Computed values

According to PBE+D3(BJ), SnMgTe2 (space group P-6m2) has a volume of 38.5 Å³ per atom.
At the PBEsol level, hexagonal ErGa2 (space group P6/mmm, #191) (biaxially strained by -0.5% in the (10-10) plane) shows a c-axis length of 3.510 angstrom, a ρ_calc of 8.798 g/cc, an average nearest-neighbor distance of 2.699 angstrom, a smallest first-neighbour distance of gallium of 2.516 angstrom, a first-shell Ga bond distance (max.) of 2.527 angstrom and a lattice strain Δd/d0 of the (10-10) planes of 0.262 %. When unstrained ErGa2 (P6/mmm) is measured, a = 4.23, c = 4 Å (diffraction).
At the HSE06 level, cubic ordered Ba0.5Sr0.5TiO3 (space group Fm-3m, #225) shows a calculated min. direct gap of 3.121 eV. When Ba0.5Sr0.5TiO3 (alloy, Pm-3m) is measured, the smallest direct gap is 3.96 eV (film, optical transmittance).
According to r²SCAN+rVV10, orthorhombic ZrTi2Si2Ge (space group Cmmm, #65) has a volume of 16.1 Å³ per atom.
At the PBEsol level, a nanosheet of TeI (under an in-plane biaxial strain of -1.5%) shows a harmonic mean of the directional hole effective masses of 1.112 m₀ and a mean normal membrane stress (tension positive) of -0.405 N/m.
At the PBEsol level, SrGa2 (space group P6/mmm) (remark: doubtful) shows an average DOS within approximately ±0.2 eV of the Fermi level of 0.452 states/eV per atom and an avg. Fermi velocity vF of 5.299 10⁵ m/s.
According to PBEsol, cinnabar-type HgSe (space group P3121) (+4.5% biaxial strain in the (10-10) plane) has a volume of 26.6 Å³ per atom. In the lab, unstrained HgSe (F-43m) shows a volume of 28.07 Å³/atom (diffraction).
According to HSE06@PBE, a sheet of InTe (on the lattice of InSe) has a calculated energy gap of 1.81 eV.
At the PBE+D3(BJ) level, wurtzite MgTe (biaxially strained by +1.5% in the (0001) plane) shows a harmonic mean of the directional hole effective masses of 0.404 m₀, an energy relative to the unstrained structure of 2.590 meV per atom and a half-trace of the in-plane stress tensor (compression negative) of 0.867 GPa.
At the PBE level, tetragonal Li2BC2 (space group I4/mmm, #139) shows a calculated energy gap of 0.00 eV.
At the PET-MAD-S 1.6 (machine-learned potential) level, LiCuInS3 (space group Imm2) (remark: without LO-TO splitting) shows a top zone-centre optical mode of 385 cm⁻¹.
At the PBE+D3(BJ) level, monoclinic ordered MoSSe0.25Te0.75 (space group Cm, #8) (+1.6% biaxial strain in (100), no Poisson relaxation) shows an average nearest-neighbor distance of 2.502 angstrom, a smallest first-neighbour distance of tellurium of 2.695 angstrom and a first-shell Te bond distance (max.) of 2.719 angstrom.
At the PBE level, orthorhombic Mn3Fe9Co4 (space group Pmmm, #47) shows a volume of 11.4 Å³ per atom.
At the PBEsol level, rhombohedral Mn2FeTe3 (space group R-3c, #167) (pressure: 4 GPa) shows a volume of 17.3 Å³ per atom.
According to LDA, tetragonal CoO (space group P42/mmc, #131) has a volume of 8.9 Å³ per atom. In experiments on CoO (Fm-3m), the volume is 9.65 Å³/atom (diffraction).
At the r2SCAN level, rutile HfO2 (space group P42/mnm) (+3.6% uniaxial strain along [100]) shows a calculated min. direct gap of 4.568 eV. Experimentally, unstrained HfO2 (phase not stated) has a smallest direct gap of 5.9 eV.